When a neutral P-on-Al antisite (next to 1 As and 3 P) in GaAl5AsP5 (space group Pmm2) (24-atom cell) is calculated with PBE, the calculated widest band gap in the vicinity of the Fermi level is 0.520 eV and the calculated E_LUMO − E_HOMO is 0.000 eV.
Experimentally, Ga0.75Al0.25As (alloy, F-43m) has a band gap of 1.81 eV (film, 300 K, direct, reflectivity). When a V_Ga^× center (site 1 of 3) in ordered Ga0.75Al0.25As (space group P3m1) (32-atom cell) is calculated with PBE, the calculated widest band gap in the vicinity of the Fermi level is 0.316 eV and the calculated E_LUMO − E_HOMO is 0.000 eV.
We ran TPSS on ordered Sn1.5Ge1.5N4 (space group P-6) and found that its calculated widest band gap in the vicinity of the Fermi level is 0.590 eV and its calculated E_LUMO − E_HOMO is 0.590 eV.
Experiment gives undoped Si3N4 (amorphous) a band gap of 5.0 eV (298 K). When a S_N center (site 2 of 2) in beta-silicon nitride (1 in 16) is calculated with PBE, the calculated widest band gap in the vicinity of the Fermi level is 1.809 eV and the calculated E_LUMO − E_HOMO is 0.640 eV.
In experiments on W0.75Mo0.25S2 (alloy, P63/mmc), the band gap is 2.27 eV (1 layer, 300 K, scanning tunnelling spectroscopy). When ordered W0.75Mo0.25S2 (space group Pmm2) is calculated with HSE06@PBE, the calculated widest band gap in the vicinity of the Fermi level is 1.431 eV and the calculated E_LUMO − E_HOMO is 1.431 eV.
We ran HSE06@PBE on ordered Cd0.4Zn0.6S (space group Cm) and found that its calculated widest band gap in the vicinity of the Fermi level is 2.255 eV and its calculated E_LUMO − E_HOMO is 2.255 eV.
In experiments on SnSSe (alloy, P-3m1), the band gap is 1.59 eV (nanostructure, diffuse reflectance). We ran r2SCAN on SnSSe (space group P2_1/m) and found that its calculated widest band gap in the vicinity of the Fermi level is 1.074 eV and its calculated E_LUMO − E_HOMO is 1.074 eV.
When a neutral Si-on-Zr antisite (4-fold site) in HfZr2SiO8 (space group I-4) (24-atom cell) is calculated with HSE06@PBE, the calculated widest band gap in the vicinity of the Fermi level is 6.143 eV and the calculated E_LUMO − E_HOMO is 6.143 eV.